Simulation summary

Crystal & Symmetry & System & experimental value & Theory & Calculated smallest direct gap [eV] \\
\hline
Y3InAlN5 & Cm & - & - & GW (G0W0 from PBEsol) & 2.537 \\
orthorhombic Ga$_2$InPAs$_2$ & Imm2 & biaxial ε$_∥$ = -3%, (001) plane & - & DFT (LDA) & 0.383 \\
cubic YH$_3$ & Pm$\bar{3}$m & - & YH3 (hexagonal, P-3c1): optical gap 2.63 eV & DFT-HSE06 & 4.026 \\
GeSi3 & Pmm2 & - & - & DFT (LDA) & 0.508 \\
hexagonal BiNa$_3$ & P6$_3$/mmc & - & BiNa3 (6-layer polytype, P63/mmc): band gap 0.07 eV (film, 3 layers, 4.5 K, scanning tunnelling spectroscopy) & PBE0 & 0.860 \\
trigonal Bi$_2$Mg$_2$Ca & P$\bar{3}$m1 & - & - & DFT-PBEsol & 0.506 \\
trigonal GeY$_2$Sb$_2$Te$_7$ & P3m1 & biaxial ε$_∥$ = +1.5%, (0001) plane & - & DFT (LDA) & 0.511 \\
trirutile TiLi$_2$F$_6$ & - & -1.5% strain along the [100] axis, no transverse cell relaxation & - & B3LYP & 6.819 \\
CdF2 & - & sheet, +1.6% uniaxial strain along a shortest lattice vector & - & DFT-PBEsol & 3.771 \\
trigonal ZrSi$_3$O$_8$ & P3 & uniaxial [0001] strain of -0.8% & - & HSE06@PBE & 6.888 \\
orthorhombic ordered Ge$_{0.375}$Si$_{0.625}$ & Cmm2 & - & - & DFT-HSE06 & 0.982 \\
monoclinic AlGa$_3$P$_3$As & Cm & (001) in-plane biaxial strain of +3%, no out-of-plane cell relaxation & - & DFT-PBE & 0.874 \\